{"compound": "TiW2RuN2", "space_group": "Imm2", "method": "SevenNet-0 (machine-learned potential)", "E_f [eV per atom]": -0.48}
{"compound": "cubic Pt3Al", "system": "-0.75% uniaxial strain along [111]", "method": "LDA (VWN)+SOC", "DOS within ~0.2 eV of E_F [states/eV per atom]": 0.647, "avg. Fermi velocity v_F [10⁵ m/s]": 3.529}
{"compound": "zinc-blende magnesium telluride", "system": "+6.75% shear strain between [001] and [110]", "method": "DFT (PBEsol)", "ΔE vs. the undeformed cell [meV atom⁻¹]": 7.806, "shear stress component [GPa]": 1.114}
{"compound": "MgCN2 (magnesium cyanamide)", "space_group": "R-3m", "system": "at 4 GPa", "experimental value": "MgCN2 (R-3m) at ambient pressure: a = 3.273, c = 14.128 Å (powder X-ray diffraction)", "method": "r2SCAN meta-GGA", "a-axis length [angstrom]": 3.201, "cell parameter along the c axis [angstrom]": 14.07, "density [g/cm³]": 2.566, "mean nearest-neighbour distance [angstrom]": 1.457, "shortest N–neighbor distance in the first coordination shell [angstrom]": 1.222, "longest N–neighbour distance in the first coordination sphere [angstrom]": 1.222}
{"compound": "GaAlNP", "space_group": "P3m1", "system": "-2.25% uniaxial strain along [11-20]", "method": "r2SCAN meta-GGA", "ΔE vs. the undeformed cell [meV atom⁻¹]": 4.215, "tension-positive uniaxial stress [GPa]": -4.157}
{"compound": "ScPd2InGa2", "space_group": "P-3m1", "method": "PET-OMat-S (machine-learned potential)", "elastic modulus C44 [GPa]": 10.70, "Voigt-Reuss-Hill Poisson ratio ν_VRH": 0.386, "polycrystalline longitudinal sound velocity [km/s]": 3.864, "polycrystalline transverse sound velocity [km/s]": 1.666, "Θ_D (elastic) [K]": 214.4}
{"compound": "IrCuMg4", "space_group": "P4/mmm", "method": "HSE06 hybrid DFT", "DOS within ~0.2 eV of E_F [states/eV per atom]": 0.287, "Voigt–Reuss–Hill shear modulus [GPa]": 19.81, "E_VRH [GPa]": 52.71, "elastic modulus C11 [GPa]": 87.34, "elastic modulus C12 [GPa]": 51.73, "elastic modulus C13 [GPa]": 29.79}
{"compound": "TiMo3", "space_group": "Immm", "method": "mBEEF", "DOS within ~0.2 eV of E_F [states/eV per atom]": 0.619, "avg. Fermi velocity v_F [10⁵ m/s]": 5.166}
{"compound": "BeHg3S4", "space_group": "I-42m", "system": "-0.5% biaxial strain in the (001) plane", "method": "HSE06 hybrid DFT", "a-axis length [angstrom]": 5.622, "cell parameter along the c axis [angstrom]": 11.26, "density [g/cm³]": 6.895, "mean nearest-neighbour distance [angstrom]": 2.287, "shortest Hg–neighbor distance in the first coordination shell [angstrom]": 2.549, "longest Hg–neighbour distance in the first coordination sphere [angstrom]": 2.571}
{"compound": "Ti5MoAu2", "space_group": "P-4m2", "method": "mBEEF", "volume per atom [A^3/atom]": 16.0}
{"compound": "MnCoS2", "space_group": "P-4m2", "method": "rev-vdW-DF2", "DOS within ~0.2 eV of E_F [states/eV per atom]": 0.690, "avg. Fermi velocity v_F [10⁵ m/s]": 2.142}
{"compound": "NiAs-type titanium(II) sulfide", "system": "+1.5% shear strain between [11-20] and [1-100]", "method": "vdW-DF2", "lowest zone-center optical phonon frequency (negative if imaginary) [cm^-1]": 204.6}
{"compound": "In3Al2P2Sb3", "space_group": "R3m", "system": "-3% biaxial strain in the (0001) plane", "method": "GAM", "ΔE vs. the undeformed cell [meV atom⁻¹]": 18.75, "half-trace of the in-plane stress tensor (compression negative) [GPa]": -3.408}
{"compound": "BaPdSn", "space_group": "P63/mmc", "method": "MS-PBEl", "DOS within ~0.2 eV of E_F [states/eV per atom]": 1.041}
{"compound": "MnIrPtAu", "space_group": "Pmmm", "method": "OFR2", "calculated VBM–CBM gap [eV]": 0.00}
{"compound": "Sr2BeP2", "space_group": "Cmc21", "method": "DFT (PBEsol)", "volume per atom [A^3/atom]": 23.8}